## V4Au3 [P6/mmm, No. 191]
HISS results
calculated band-gap energy: 0.00 eV

## AuGaS2 [R-3m]
MACE-MPA-0 (machine-learned potential) results
G_VRH: 24.82 GPa
E_Hill: 67.19 GPa
C11: 94.07 GPa
C12: 43.30 GPa
C13: 52.69 GPa
C33: 279.2 GPa

## LiAgNb2O6 [R3, No. 146]
DFT-r2SCAN results
highest Γ-point phonon frequency of the simulation cell: 887.5 1/cm

## IrO2 [P42/mnm, No. 136]
DFT-PBEsol results
electron-phonon resistivity at 300 K: 7.9 μΩ-cm
lab value: resistivity 49 μΩ cm (rutile, 300 K)

## K3TeO3F3 [R3, No. 146]
HSE06+BSE results
EB of the lowest-lying direct exciton: 2.912 eV
optical gap (lowest bright exciton): 2.775 eV

## 3R-MoS2 [R3m], +1.5% uniaxial strain along [11-20]
rev-vdW-DF2 results
remark: without LO-TO splitting
highest Γ-point phonon frequency: 454 1/cm
lab value: unstrained MoS2 (P63/mmc): highest zone-centre phonon 470 cm⁻¹ (300 K, infrared reflectivity)

## Hf4NbMoC6 [C2/m, No. 12]
DFT-r2SCAN results
mass density: 11.38 g/cm³
average distance from each atom to its closest neighbor: 2.268 Å
lattice parameter a: 16.76 Å
b lattice parameter: 3.221 Å
cell parameter along the c axis: 5.586 Å
lattice angle β of the conventional cell: 109.4 degrees

## ordered Ba2Se0.5S2.5 [Cm, No. 8]
DFT-PBEsol results
vt (polycrystal): 1.905 km s⁻¹
θD^el: 207.6 K

## ordered Ga0.5Al0.5P [P-4m2, No. 115], uniaxial [100] strain of -1.5%
PET-OMat-S (machine-learned potential) results
mean phonon thermal conductivity κph at a temperature of 300 K: 46.26 W/(m·K)
κL (⊥ c, 300 K): 50.33 W/(m·K)
c-axis κ_lat at room temperature: 38.12 W/(m·K)
isotropic average of the lattice thermal conductivity tensor at room temperature in the absence of isotopic disorder: 47.50 W/(m·K)

## Ag2PbSeTe2 [Cmc21, No. 36]
DFT-PBEsol results
enthalpy of formation: -0.02 eV/atom

## BaPbTi2O6 [Pmm2, No. 25]
DFT-HSE06 results
mass density: 6.805 g/cm³
average distance from each atom to its closest neighbor: 2.013 Å
lattice parameter a: 3.899 Å
b lattice parameter: 7.790 Å
cell parameter along the c axis: 4.309 Å
Ba-site bond length averaged over the 8 nearest neighbours: 2.768 Å

## CuInSSe [I212121, No. 24]
optB88-vdW results
atomic volume: 23.9 Å3/atom

## MgIn2SnO6 [P-3m1, No. 164]
rVV10 results
C44: 27.25 GPa
Hill-averaged Poisson ratio: 0.375

## HfSc3Ta4Ga4 [I4mm, No. 107]
DFT-PBEsol results
D(E) averaged from about 0.4 eV below to about 0.4 eV above EF: 0.761 states/eV per atom
highest Γ-point phonon frequency of the simulation cell: 233.7 1/cm

## WMnFeAl [F-43m], +1% biaxial strain in the (001) plane
DFT-PBEsol results
remark: without LO-TO splitting
highest Γ-point phonon frequency: 359 1/cm

## CsRbInGaO4 [I-4, No. 82], under 6 GPa pressure
DFT-r2SCAN results
static dielectric constant ε0: 9.0

## V2CrFe [Fm-3m]
DFT-r2SCAN results
lowest Γ-point phonon frequency excluding acoustic modes (imaginary reported as negative): 260.2 1/cm

## pyrite-type SiO2 [Pa-3], at 6 GPa
r2SCAN+D4 results
remark: without LO-TO splitting
highest Γ-point phonon frequency: 854 1/cm
lab value: SiO2 (rutile (stishovite), P42/mnm) at ambient pressure: highest zone-centre phonon 967 cm⁻¹ (Raman scattering)

## SnSTe [P63mc, No. 186], uniaxial [1-100] strain of +2%
DFT (LDA) results
remark: doubtful: it relaxed to a cell whose proportions differ from the given one's by over 8%
lowest Γ-point phonon frequency excluding acoustic modes (imaginary reported as negative): 32.35 1/cm

## ScHfRuFe [F-43m, No. 216]
DFT-HSE06 results
atomic volume: 15.9 Å3/atom

## Ba2PtAu [Amm2, No. 38], lattice fixed to that of Ca2PtAu
DFT-PBEsol results
remark: without LO-TO splitting
highest Γ-point phonon frequency: 164 1/cm

## NaCaLuH6 [P-6]
DFT-r2SCAN results
atomic volume: 10.8 Å3/atom

## Li5TlO4 [P2/m, No. 10]
DFT-r2SCAN results
me*: 0.52 m_e

## Cs8AsPI2 [C2/m, No. 12]
DFT (LDA) results
bulk modulus K: 10 GPa